Pt₄CoAl₃ [P3m1], with the lattice vectors of Rh₄CoAl₃ by PBEsol → avg. NN distance rNN 2.487 angstrom, average distance from the Pt site to its 12 nearest neighbors 2.694 angstrom
ordered In₀.₆Ga₀.₄P [I4̄m2], uniaxial [100] strain of +1.2% by HSE03 → calculated direct band gap 1.308 eV
ordered Zr₀.₅Ti₀.₅Se₂, 2D slab, in-plane εxx = εyy = -1% by HSEsol → calculated band gap 0.00 eV
Sr₂TiSnO₆ [I4/m], under uniaxial strain of +1.6% in the [100] direction, other dimensions fixed by rigid-ion Morse (force field) (remark: doubtful: this method may have relaxed the cell to another structure than the given one) → softest optical mode frequency at q = 0 (negative if unstable) 35.16 cm-1
Re₃B [Cmcm], under uniaxial strain of -2.4% in the [100] direction, other dimensions fixed by PET-OMat-S (machine-learned potential) → E(ε) − E(0) 12.63 meV per atom, σ_uniaxial (tensile > 0) -13.83 GPa
W₃Ge₂Si₄ [Cm] by LAK (remark: doubtful: it includes the strain energy of another functional's geometry) → formation enthalpy -0.04 eV atom⁻¹
Ge₃STe₂ [I4/mmm] by PBEsol → density 5.918 g/cm^3, avg. NN distance rNN 2.757 angstrom, length of lattice vector a 4.068 angstrom, Ge-site bond distance averaged over the first neighbor shell 2.819 angstrom
ordered In₀.₅Al₀.₅N [P3m1], +1% biaxial strain parallel to (0001) by revPBE → E(ε) − E(0) 2.322 meV per atom, mean biaxial stress (tension positive) 2.658 GPa
TiWN₂ [P3m1] by r2SCAN → cell volume per atom 11.8 A^3/atom
Mg₂CaCl₆ [C2/m] by PBE+D3(BJ) → reciprocal of the direction-averaged inverse hole effective mass 1.305 m₀, isotropic shear modulus μ (Hill approximation) 11.64 GPa, Young's modulus (Voigt–Reuss–Hill average) 29.46 GPa, Poisson's ratio from the Hill-averaged bulk and shear moduli 0.265
ScBi2GaO6 [R-3], -3% biaxial strain in the (0001) plane by PBEsol → length of lattice vector a 5.504 angstrom, lattice constant c 13.81 angstrom, density 8.645 g/cm^3, avg. NN distance rNN 2.049 angstrom, smallest first-neighbour distance of oxygen 1.963 angstrom, maximum distance from O to its first-shell neighbors 2.057 angstrom
Mn6AlGaC2 [Fm-3m], -0.8% uniaxial strain along [111] by PBE → spin polarization around the Fermi energy -38.31 %, maximum local spin moment 1.332 Bohr magnetons, E(ε) − E(0) 0.638 meV per atom, σ_uniaxial (tensile > 0) -2.176 GPa
Cs₂LiAlH₆ [Fm3̄m] by revPBE → formation enthalpy -0.13 eV atom⁻¹
SrTaP₂I [Ima2] by PBEsol → cell volume per atom 26.2 A^3/atom
ordered Ga₀.₃₇₅Al₀.₆₂₅As [P3m1], P3m1 ordering, 25% unlike pairs by HSE06@PBE → calculated band gap 1.78 eV
HfGeO₄ [P4̄m2], at a pressure of 5 GPa by MACE-MPA-0 (machine-learned potential) → cell volume per atom 10.4 A^3/atom [lab value: HfGeO4 (I41/a) at ambient pressure: volume 10.34 Å³/atom (diffraction)]
Li2CuS2 [P-4m2], P-4m2 order with 100% unlike pairs by PBE → calculated band gap 0.00 eV
simple cubic Bi [Pm-3m] by r2SCAN (remark: doubtful) → mean magnitude of the group velocity on the Fermi surface 17.13 10⁵ m/s
Ge₅Sn [I4̄m2] by MS2 → electronic density of states near the Fermi level (within about 0.2 eV) 0.016 states/eV per atom
SiS2 [P21/c], +1% biaxial strain in the (100) plane by PBEsol+D3(BJ) → calculated direct band gap 3.022 eV
ordered Fe₂Sb₀.₅As₀.₅ [P4mm] by PBE → net spin moment 1.18 μB/atom
HgMgS2 [P3m1], +1% uniaxial strain along [0001] by PBE → softest optical mode frequency at q = 0 (negative if unstable) 48.77 cm-1
Fe₄C [Pm3̄m] by r2SCAN → net spin moment 2.12 μB/atom
WN [P6₃mc], -3.6% biaxial strain parallel to (0001) by PBEsol → electronic density of states near the Fermi level (within about 0.2 eV) 0.580 states/eV per atom, mean magnitude of the group velocity on the Fermi surface 4.491 10⁵ m/s, E(ε) − E(0) 49.13 meV per atom, mean biaxial stress (tension positive) -20.43 GPa
ordered Hf₀.₅Zr₀.₅SnSe₄ [C2], -1% biaxial strain parallel to (010) by r2SCAN → average electron effective mass 0.59 m₀
NaLaHf₂O₆ [Amm2], input geometry with Cm symmetry by SevenNet-l3i5 (machine-learned potential) → cell volume per atom 14.0 A^3/atom
C, sheet by PBE → softest optical mode frequency at q = 0 (negative if unstable) 869.9 cm-1
Ga₆P₅As [P3m1] by r2SCAN (remark: without LO-TO splitting) → highest Γ-point phonon frequency 388 cm-1
K₃TaNb₂O₉ [Cm], -1% biaxial strain parallel to (100) by PBEsol → length of lattice vector a 5.710 angstrom, b-axis length 5.601 angstrom, lattice constant c 11.84 angstrom, density 5.510 g/cm^3, avg. NN distance rNN 2.096 angstrom, smallest first-neighbour distance of oxygen 1.890 angstrom
fluorite-type PtSn2 [Fm-3m] by PET-MAD-S 1.6 (machine-learned potential) → vL (polycrystal) 3.197 km/s, S-wave velocity of the polycrystalline material 1.464 km/s, Debye characteristic temperature from elastic data 173.5 K
TaNbSe₅ [Cm] by PBEsol → formation enthalpy -0.37 eV atom⁻¹
Sr₂TiMnO₆ [P4/mmm] by RPBE (remark: not the ground state) → formation enthalpy -2.67 eV atom⁻¹